Simulation summary

SnSi3CGe3 (No. 6)
functional: r2SCAN meta-GGA
formation energy: 0.3 eV/atom

MnPt5 (No. 65), (010) plane strained biaxially by +1%
functional: PET-OMat-S (machine-learned potential)
remark: without LO-TO splitting
highest zone-center phonon: 198 cm-1

In2SiO (No. 122)
functional: HSE06 hybrid DFT
lowest optical phonon at the zone centre (negative if imaginary): 64.14 cm⁻¹

TaNb3Se2 (No. 99)
functional: vdW-DF3-opt2
formation energy: -0.5 eV/atom

In2GaAl2Sb5 (No. 160), P = 0.5 GPa
functional: PET-OMat-S (machine-learned potential)
volume: 32 Å³/atom

1T-PtS2, shear strain of +2.25% between the [1-100] and [0001] directions
functional: rVV10
remark: without LO-TO splitting
highest zone-center phonon: 319 cm-1
observed: PtS2 (P-3m1): highest zone-centre phonon = 343 cm⁻¹ (film, Raman)

AcLuSe3 (No. 63)
functional: HISS
calculated smallest direct gap: 2.231 eV
hole mass (harmonic mean over directions): 0.419 m_e
shear modulus (Hill average): 34.43 GPa
Young's modulus (Hill average): 88.14 GPa
Poisson's ratio (Hill average): 0.280
longitudinal speed of sound in a polycrystal: 3.852 km/s

Mo2CuAl (No. 123)
functional: PBEsol+DMFT
largest lasting moment of a d shell in the paramagnet: 0.091 μB
largest instantaneous moment of a d shell: 1.739 μB
mass enhancement of the quasiparticles: 1.108

Sn3Ge2Pb (I-4m2)
functional: DFT-LDA
remark: doubtful: it includes the strain energy of another functional's geometry
formation energy: 0.1 eV/atom

ZrFe4Au (No. 216), (001) plane strained biaxially by -1%
functional: DFT (PBEsol)
density of states within about 0.2 eV of the Fermi level: 1.035 states/eV per atom
spin polarisation near the Fermi level: -46.54 %
largest spin moment on one atom: 1.962 μB
energy relative to the unstrained cell: 2.627 meV/atom
mean in-plane stress, positive in tension: -3.091 GPa

IrIn6 (P4/mmm)
functional: HSE06 hybrid DFT
remark: doubtful
density of states within about 0.2 eV of the Fermi level: 0.432 states/eV per atom

ZnSb2 (Pna21)
functional: HSE06 hybrid DFT
lowest optical phonon at the zone centre (negative if imaginary): 40.44 cm⁻¹

Al5NP3As (No. 160)
functional: DFT (PBEsol)
lowest optical phonon at the zone centre (negative if imaginary): 59.89 cm⁻¹

GeBi2Se4 (No. 160)
functional: r2SCAN meta-GGA
calculated smallest direct gap: 0.400 eV

SrCa2S3 (P-3m1), on the lattice of SrCa2Se3
functional: M11
calculated band gap: 8.0 eV

Rb2Zn2OSe2 (No. 12), -1% uniaxial strain parallel to [100]
functional: DFT-LDA
volume: 22 Å³/atom

Pt3RhCu2Al6 (No. 107), (001) plane strained biaxially by -1%
functional: DFT (PBEsol)
lowest optical phonon at the zone centre (negative if imaginary): 56.20 cm⁻¹

La4Sc2O9 (No. 156), at the lattice parameters of La4Y2O9
functional: rev-vdW-DF2
calculated smallest direct gap: 3.059 eV

Hf2VAu (No. 123)
functional: WC
volume: 18 Å³/atom

MnCo2Al4 (No. 166)
functional: MACE-MPA-0 (machine-learned potential)
remark: not the ground state
formation energy: -0.5 eV/atom

Se (No. 148)
functional: PBEsol+D3(BJ)
energy relative to the P3121 structure: 43.24 meV/atom

HfWVN3 (No. 44)
functional: HSE06 hybrid DFT
calculated band gap: 0.0 eV

MAX-phase Ti2GaN
functional: HSE06 hybrid DFT
remark: doubtful: it includes the strain energy of another functional's geometry
formation energy: -1.3 eV/atom

B19 MoRh (Pmma), -1.2% uniaxial strain along [010]
functional: WC
volume: 14 Å³/atom